{"compound": "zinc-blende GaAs", "space_group": "F-43m", "method": "DFT-LDA", "remark": "without LO-TO splitting", "maximum zone-center phonon frequency (no LO-TO splitting) [1/cm]": 269, "measured": "highest zone-centre phonon = 269.1 cm⁻¹ (polycrystal, 295 K, micro-Raman)"}
{"compound": "Y2InGaS6", "space_group": "P-6m2", "method": "MACE-MPA-0+D3(BJ) (machine-learned potential)", "remark": "without LO-TO splitting", "maximum zone-center phonon frequency (no LO-TO splitting) [1/cm]": 361}
{"compound": "MgPbCSe", "space_group": "R3m", "method": "DFT-LDA", "remark": "without LO-TO splitting", "maximum zone-center phonon frequency (no LO-TO splitting) [1/cm]": 512}
{"compound": "AuScAg2", "space_group": "Fm-3m", "method": "PET-MAD-S 1.6 (machine-learned potential)", "remark": "without LO-TO splitting", "maximum zone-center phonon frequency (no LO-TO splitting) [1/cm]": 192}
{"compound": "SiCO4", "space_group": "P2", "system": "+1.5% (001) biaxial strain", "method": "SevenNet-0 (machine-learned potential)", "remark": "without LO-TO splitting", "maximum zone-center phonon frequency (no LO-TO splitting) [1/cm]": 1218}
{"compound": "Ga4In2N3Sb3", "space_group": "Cm", "method": "PET-MAD-S 1.6 (machine-learned potential)", "remark": "without LO-TO splitting", "maximum zone-center phonon frequency (no LO-TO splitting) [1/cm]": 720}
{"compound": "Sr2PbSnO6", "space_group": "Fm-3m", "method": "DFT (PBEsol)", "remark": "without LO-TO splitting", "maximum zone-center phonon frequency (no LO-TO splitting) [1/cm]": 769}
{"compound": "zinc-blende GeC", "space_group": "F-43m", "system": "+3.6% [111] uniaxial strain, lateral dimensions fixed", "method": "DFT (PBE)", "remark": "without LO-TO splitting", "maximum zone-center phonon frequency (no LO-TO splitting) [1/cm]": 635}
{"compound": "Al2NP", "space_group": "R3m", "method": "DFT (PBE)", "remark": "without LO-TO splitting", "maximum zone-center phonon frequency (no LO-TO splitting) [1/cm]": 631}
{"compound": "InS", "space_group": "I4/mcm", "method": "DFT (PBE)", "remark": "without LO-TO splitting", "maximum zone-center phonon frequency (no LO-TO splitting) [1/cm]": 321, "measured": "InS (Pnnm): highest zone-centre phonon = 317.6 cm⁻¹ (single crystal, 300 K, Raman scattering)"}
{"compound": "Cd6SSe4Te", "space_group": "P3m1", "method": "Stillinger-Weber (force field)", "remark": "without LO-TO splitting", "maximum zone-center phonon frequency (no LO-TO splitting) [1/cm]": 353}
{"compound": "Sc2InAlO6", "space_group": "P-6m2", "method": "SevenNet-l3i5 (machine-learned potential)", "remark": "without LO-TO splitting", "maximum zone-center phonon frequency (no LO-TO splitting) [1/cm]": 745}
{"compound": "Sn3Ge3N8", "space_group": "R3", "method": "PET-MAD-S 1.6 (machine-learned potential)", "remark": "without LO-TO splitting", "maximum zone-center phonon frequency (no LO-TO splitting) [1/cm]": 813}
{"compound": "In2Ga2P3Bi", "space_group": "Cm", "method": "PET-OMat-S (machine-learned potential)", "remark": "without LO-TO splitting", "maximum zone-center phonon frequency (no LO-TO splitting) [1/cm]": 327}
{"compound": "Ba2OS", "space_group": "R-3m", "system": "+2% biaxial strain in the (0001) plane, other dimensions held", "method": "DFT (PBEsol)", "remark": "without LO-TO splitting", "maximum zone-center phonon frequency (no LO-TO splitting) [1/cm]": 276}
{"compound": "Cs2AgAlF6", "space_group": "Fm-3m", "method": "DFT (PBEsol)", "remark": "without LO-TO splitting", "maximum zone-center phonon frequency (no LO-TO splitting) [1/cm]": 524}